## Fe2NiAs in No. 139, tin incorporated on the arsenic sublattice, site fraction 1/9
PBEsol+DMFT results
largest lasting moment of a d shell in the paramagnet: 2.092 μB
largest instantaneous moment of a d shell: 2.476 μB

## Ti4NiAgAl6 in No. 44, neutral aluminum-site vacancy (site 3 of 6), 24-atom cell, μi = μi(pure element)
r²SCAN results
defect formation energy: 2.36 eV

## Au3Cu3Ga in P63/m
GGA-PBEsol results
lowest optical phonon at the zone centre (negative if imaginary): 55.01 cm⁻¹

## In2CoNiSb2 in No. 160
GGA-PBEsol results
elastic constant C33: 152.8 GPa
elastic constant C44: 47.96 GPa
Poisson's ratio (Hill average): 0.314
longitudinal speed of sound in a polycrystal: 4.338 km/s
transverse speed of sound in a polycrystal: 2.260 km/s
elastic Debye temperature: 280.6 K

## Sr4SnO6 in No. 167
GGA-PBEsol results
mean electron mass: 0.34 electron masses

## Sc3In2Al2N7 in No. 166, zinc incorporated on the indium sublattice, 25% Zn-doped
optPBE-vdW results
net spin moment of the cell: 0.947 μB
largest spin moment on one atom: 0.310 μB

## BaScAsO5 in C2/c, neutral As vacancy, 32-atom cell
GGA-PBEsol results
net spin moment of the cell: 1 μB
largest spin moment on one atom: 0.230 μB

## SrCaPd2O6 in No. 38
r²SCAN results
transverse speed of sound in a polycrystal: 3.562 km/s
elastic Debye temperature: 519.3 K

## MnP-type ZrTe in No. 62
r2SCAN+D3(BJ)-ATM+SOC results
density of states within about 0.2 eV of the Fermi level: 0.392 states/eV per atom

## Ga2AlP2As in No. 1, neutral gallium-site vacancy (site 3 of 4), cell size N_atoms = 24
r²SCAN results
mean outward shift of the defect site's first shell of neighbours: -0.041 Å
largest shift of a host atom: 0.158 Å

## Ti2AlN in No. 194, silver incorporated on the aluminum sublattice, 25% Ag-doped
r²SCAN results
lattice constant a: 2.981 Å
lattice constant c: 13.70 Å
mean distance from the doped site to its 12 nearest neighbours: 2.947 Å
change in volume per atom: 0.855 %

## PdCuZnAl in F-43m, (110) surface, 8.4 Å film
r2SCAN+SOC results
surface energy: 1.35 J/m²

## CuBC4N4 in P-43m, Se substituting for N, 1 in 16
r2SCAN+D3(BJ)-ATM results
calculated widest gap near the Fermi level: 1.507 eV
calculated gap between filled and empty levels: 0.000 eV

## matlockite-type GdOCl
HSE03 results
calculated band gap: 5.72 eV

## L12 Fe3Ga in Pm-3m
AM05 results
density of states within about 0.4 eV of the Fermi level: 0.684 states/eV per atom
spin polarisation near the Fermi level: -34.60 %
largest spin moment on one atom: 2.354 μB
lab value: Fe3Ga (Fm-3m): ordered moment 1.5 μB (for Fe, 298 K, site A)

## Zn2Si2PAs3 in No. 5, germanium incorporated on the phosphorus sublattice, site fraction 1/4
HSE results
remark: doubtful: the k-mesh, or the interpolation on it, may be too coarse
calculated widest gap near the Fermi level: 1.312 eV

## LiNbO3-type ZnSnO3, germanium incorporated on the oxygen sublattice, site fraction 1/24
DD-RSH-CAM results
calculated widest gap near the Fermi level: 2.094 eV
calculated gap between filled and empty levels: 1.898 eV
lab value: undoped ZnSnO3 (R3c): band gap 3.4 eV

## L10 VIr in P4/mmm, Ge substituting for Ir, 1 in 16
HSE results
substitution energy: -0.18 eV

## Cd2HgTe3 in Imm2, (010) surface, 13.8 Å film
optB86b-vdW results
electron affinity: 4.45 eV

## FeAl in No. 221, tin incorporated on the iron sublattice, site fraction 1/16
MACE-MPA-0 (machine-learned potential) results
substitution energy: 2.23 eV

## KRuS3 in No. 166
B3PW91 results
remark: doubtful
calculated band gap: 0.52 eV

## SrMnGe in No. 129
HSE results
density of states within about 0.2 eV of the Fermi level: 0.363 states/eV per atom
spin polarisation near the Fermi level: 1.39 %
largest spin moment on one atom: 3.963 μB
lab value: ordered moment 3.29 μB (powder, for Mn, neutron diffraction)

## GdP5(001) in No. 11, film 10.4 angstroms in thickness
HSE results
remark: doubtful: the k-mesh, or the interpolation on it, may be too coarse
net moment: 1.18 μB per atom

## Mg2CuAlSe4 in No. 121, iron incorporated on the magnesium sublattice, site fraction 1/8
HSE results
calculated widest gap near the Fermi level: 2.631 eV
calculated gap between filled and empty levels: 2.631 eV
net spin moment of the cell: 4 μB
largest spin moment on one atom: 3.549 μB